Simulation summary

Formula	Space group	System	experimental value	Method	Result
NbAu₄	I4/m, no. 87	-2.4% strain along [001], no Poisson relaxation	-	TM	electronic DOS in a window of about ±0.2 eV centered on the Fermi energy 0.966 states/eV per atom; E_strain 7.179 meV per atom; uniaxial stress (tension positive) -5.508 GPa
Rb₂LiIrBr₆	P3̄m1, no. 164	under biaxial strain of -2.4% in the (112̄0) plane	-	GGA-PBEsol	volume 29 Å^3/atom
Sn₅S₄Se	I4/mmm, no. 139	same cell size and shape as Pb₅S₄Se	SnS0.8Se0.2 (alloy, orthorhombic, Pnma): smallest direct gap = 1.2 eV (film, UV-Vis transmission)	HSE	calculated Eg 0.2 eV
A15 Mo₃Sn	-	-	-	GGA-PBEsol	formation enthalpy 0.0 eV atom⁻¹
RuSeF	P3m1, no. 156	same cell size and shape as RuSF	-	HSE	highest spin moment of any atom 0.893 μ_B
KRbPdO₂	C2/m, no. 12	-	-	SevenNet-l3i5+D3(BJ) (machine-learned potential)	enthalpy of mixing ΔH_mix from the Immm end members Rb₂PdO₂ and K₂PdO₂ 5.990 meV per atom
K₂Li₄LaAcAs₄	C2/m, no. 12	under biaxial strain of -0.5% in the (001) plane	-	r²SCAN	lattice parameter a 18.98 angstrom; b lattice parameter 4.469 angstrom; unit-cell parameter c 7.795 angstrom; theoretical density 4.238 g/cc; mean NN distance 2.815 angstrom; minimum first-shell coordination distance d_min of La 3.163 angstrom
InGa₃Al₂P₆	P3m1, no. 156	-	-	GGA-PBEsol	electron band mass 0.18 m0